Simulation summary

formula  symmetry  system  theory  remark  result  measured
Ta2NbSi6  C222  -  PET-OMat-S (machine-learned potential)  -  mean atomic volume 15 Å³ per atom  -
Cd2TiSiO6  P4/mmm  -  SevenNet-l3i5 (machine-learned potential)  -  C44 92.01 GPa  -
CuCo2O4  R3m  +3% uniaxial strain along [0001], other dimensions held  PBEsol  -  net magnetic moment μ 0.2 μB per atom  -
Na3As  P63/mmc  -  SevenNet-l3i5 (machine-learned potential)  -  softest optical mode frequency at q = 0 (negative if unstable) 58.12 cm^-1  -
rock-salt CsCl  Fm-3m  -2% biaxial strain in the (001) plane  GW (G0W0 from PBE)  -  calculated band gap Eg 7.6 eV  unstrained CsCl (Pm-3m): band gap = 8.0 eV
alpha-quartz SiO2  P3221  -  GLLB-SC  doubtful  mh* (harmonic average over directions) 3.678 m_e  -
t-Te  -  +1.5% uniaxial strain along [11-20], other dimensions held  PBE+D3(BJ)  without LO-TO splitting  highest phonon wavenumber at q = 0 (without LO–TO splitting) 126 cm^-1  unstrained Te (hexagonal (trigonal) tellurium, P3121): highest zone-centre phonon = 141.1 cm⁻¹ (Raman)
Ba2ScTaS6  R-3  -  PBE  -  formation energy -1.7 eV per atom  -
InBAs2  R3m  -  PBEsol  without LO-TO splitting  highest phonon wavenumber at q = 0 (without LO–TO splitting) 619 cm^-1  -
Ba3TaTi2O9  P4/mmm  -  PBE  -  lattice parameter a 4.057 Å; c 12.25 Å; mass density 6.861 g/cm3; average nearest-neighbor distance 2.167 Å  -
ScH2F  P4/mmm  -  PBEsol  -  formation energy -1.4 eV per atom  -
InHgO  Cmme  -  PBE  -  D(E) averaged from about 0.4 eV below to about 0.4 eV above EF 0.407 states/eV per atom  -
Ru6PdNiSi4  Pm  -  PBE  -  D(E) averaged from about 0.4 eV below to about 0.4 eV above EF 0.810 states/eV per atom  -
ReSeTe  P-3m1  -  PBE  -  D(E) averaged from about 0.2 eV below to about 0.2 eV above EF 0.712 states/eV per atom; spin polarization near EF 42.63 %; maximum site-projected spin moment 0.796 Bohr magnetons  -
In2GaAlS6  R3  -  PBE+D3(BJ)  -  mh* (harmonic average over directions) 0.687 m_e  -
Bi2Mn2O3Se2  I4/mmm  -  r²SCAN+rVV10  not the ground state  calculated band gap Eg 0.0 eV  -